First-principles data

* Mo6CoAg (space group Pm-3, cubic): r2SCAN+rVV10 DOS within ~0.2 eV of EF 0.804 states/eV per atom, spin polarization ratio near the Fermi energy -14.50 %, maximum spin magnetic moment on a single atom 1.775 μB
* LaThRu6B4 (space group P6/mmm, hexagonal), (10-10)-plane biaxial strain: -1%: r²SCAN DOS within ~0.4 eV of EF 0.644 states/eV per atom, ΔE vs. the undeformed cell 3.270 meV/atom, direction-averaged in-plane stress σip (positive for tension) -4.062 GPa
* BaSr2Ti3O9 (space group P-3m1, trigonal), (11-20)-plane biaxial strain: -1%: SevenNet-0 (machine-learned potential) volume per atom 12.4 Å3/atom
* VTaSe4 (space group P-6m2, hexagonal), (0001)-plane biaxial strain: -1.6%: PBE+D3(BJ) length of lattice vector a 3.321 Å, cell length c 12.18 Å, ρ_calc 7.820 g cm⁻³, average nearest-neighbor distance 2.528 Å, shortest Se–neighbor distance in the first coordination shell 2.483 Å, distance from Se to its farthest first-shell neighbor 2.574 Å
* wurtzite-derived beta-CuGaO2, (100)-plane biaxial strain: -1%: HSE calculated minimum direct band gap 1.327 eV; vs lab value: unstrained CuGaO2 (Pna21): band gap = 1.47 eV (powder, diffuse reflectance absorption edge)
* Rb2NaSbCl6 (space group Fm-3m, cubic): rSCAN average electron effective mass 0.59 mₑ
* tetragonal NaNbO3 (space group P4/mbm, tetragonal), biaxially strained by +2% in the (110) plane, cell otherwise fixed: GGA-PBEsol (remark: doubtful) average electron effective mass 0.39 mₑ
* Tl3VSe4 (space group I-43m), -3% biaxial strain in the (001) plane: GGA-PBEsol ρ_calc 7.571 g cm⁻³, average nearest-neighbor distance 2.576 Å, shortest Se–neighbor distance in the first coordination shell 2.271 Å, distance from Se to its farthest first-shell neighbor 2.271 Å, lattice strain perpendicular to the (001) planes 2.099 %
* marcasite-type NiAs2: PET-OMat-S (machine-learned potential) lowest optical-branch frequency at the BZ center (negative for an imaginary mode) 123.1 cm⁻¹
* NiI2, two-dimensional crystal: DFT-LDA maximum spin magnetic moment on a single atom 1.142 μB
* ordered GaTe0.25Se0.75 (space group P3m1, trigonal): PET-OMAD-S+D3(BJ) (machine-learned potential) (remark: without LO-TO splitting) top zone-centre optical mode 303 cm⁻¹
* ordered Sn0.25Si0.75O2 (space group Imm2, orthorhombic): GGA-PBEsol volume per atom 8.9 Å3/atom
* SrGaSO2 (space group P4/mmm, tetragonal): GGA-PBEsol calculated bandgap energy 0.00 eV
* Ru: GGA-PBE bulk elastic modulus 315 GPa; vs lab value: bulk modulus = 319.1 GPa (hcp, powder, 300 K, XRD compression curve to 151 GPa)
* CuPt-type In0.5Ga0.5P: revPBE+D3(BJ) lowest optical-branch frequency at the BZ center (negative for an imaginary mode) 58.36 cm⁻¹
* AuAg9InSn (space group P4mm, tetragonal), +1% uniaxial strain parallel to [001]: GGA-PBE calculated bandgap energy 0.00 eV